Task: estimate the PET-OMAD-S (machine-learned potential) result for Rb4TiSe4 (P-43m) (remark: without LO-TO splitting).
Answer: maximum zone-center phonon frequency (no LO-TO splitting) 326 cm^-1

Task: estimate the MACE-MPA-0 (machine-learned potential) result for As8Ge3Sn3 (R-3m) (remark: without LO-TO splitting).
Answer: maximum zone-center phonon frequency (no LO-TO splitting) 190 cm^-1

Task: estimate the DFT-PBE result for Sn2ZrTiO6 (P4mm) (remark: without LO-TO splitting).
Answer: maximum zone-center phonon frequency (no LO-TO splitting) 784 cm^-1

Q: What does PET-OMat-S (machine-learned potential) give for intermetallic NbMo (Pm-3m) (remark: without LO-TO splitting)?
A: The maximum zone-center phonon frequency (no LO-TO splitting) is 249 cm^-1.

Task: estimate the revPBE result for the sodium silver selenide NaAgSe (P4/nmm) (remark: without LO-TO splitting).
Answer: maximum zone-center phonon frequency (no LO-TO splitting) 148 cm^-1

Task: estimate the EAM (force field) result for intermetallic Co2Al (P-3m1) (remark: without LO-TO splitting).
Answer: maximum zone-center phonon frequency (no LO-TO splitting) 347 cm^-1

Task: estimate the EAM (force field) result for Pd2NiAg2Cu7 (Pmm2) (remark: without LO-TO splitting).
Answer: maximum zone-center phonon frequency (no LO-TO splitting) 239 cm^-1

Q: What does PET-OMat-S (machine-learned potential) give for the tantalum molybdenum carbide Ta2MoC3 (P-3m1) (remark: without LO-TO splitting)?
A: The maximum zone-center phonon frequency (no LO-TO splitting) is 619 cm^-1.

Q: What does DFT-PBE give for As2GaIn2N (P3m1) (remark: without LO-TO splitting)?
A: The maximum zone-center phonon frequency (no LO-TO splitting) is 557 cm^-1.

Q: What does DFT-PBEsol give for hcp Cu ((0001) biaxial strain, ε_∥ = +1.6%, ε_⊥ = 0) (remark: without LO-TO splitting)?
A: The maximum zone-center phonon frequency (no LO-TO splitting) is 248 cm^-1.

Task: estimate the DFT-PBEsol result for a two-dimensional (2D) nanosheet of indium telluride InTe (remark: without LO-TO splitting).
Answer: maximum zone-center phonon frequency (no LO-TO splitting) 204 cm^-1

Q: What does PBE+D3+SOC give for t-Te ((0001) biaxial strain, ε_∥ = +2%, ε_⊥ = 0) (remark: without LO-TO splitting)?
A: The maximum zone-center phonon frequency (no LO-TO splitting) is 136 cm^-1.
In the lab, unstrained Te (crystalline tellurium, P3121) shows a highest zone-centre phonon of 142 cm⁻¹ (Raman scattering).

Task: estimate the PBE+D3(BJ) result for Mo2Se3Te (P3m1) (remark: without LO-TO splitting).
Answer: maximum zone-center phonon frequency (no LO-TO splitting) 343 cm^-1

Q: What does DFT-PBEsol give for the potassium lutetium sulfide KLuS2 (R-3m) (under 0.5 GPa pressure) (remark: without LO-TO splitting)?
A: The maximum zone-center phonon frequency (no LO-TO splitting) is 286 cm^-1.
In the lab, KLuS2 (R-3m) at ambient pressure shows a highest zone-centre phonon of 287 cm⁻¹ (single crystal, 300 K, Raman).

Task: estimate the DFT-PBEsol result for dhcp Al (P63/mmc) (remark: without LO-TO splitting).
Answer: maximum zone-center phonon frequency (no LO-TO splitting) 322 cm^-1

Q: What does MACE-MPA-0 (machine-learned potential) give for Ga2AlNP2 (P3m1) (remark: without LO-TO splitting)?
A: The maximum zone-center phonon frequency (no LO-TO splitting) is 519 cm^-1.